First-principles data

We ran r²SCAN+D3(BJ) on OI<sub>2</sub> [I4<sub>1</sub>/amd] and found that its average volume per atom is 28.0 Å³/atom. When ordered Ga<sub>0.5</sub>Al<sub>0.5</sub>P [P-4m2] is calculated with GFN1-xTB (tight binding), the average volume per atom is 21.9 Å³/atom. When NaAcSbH [P-6m2] is calculated with MACE-MPA-0 (machine-learned potential), the average volume per atom is 23.3 Å³/atom. In the lab, unstrained BaSi2 (P-3m1) shows a volume of 25.20 Å³/atom (diffraction). When trigonal BaSi2 [P-3m1] (-1.5% biaxial strain in the (0001) plane) is calculated with DFT (PBEsol), the average volume per atom is 24.0 Å³/atom.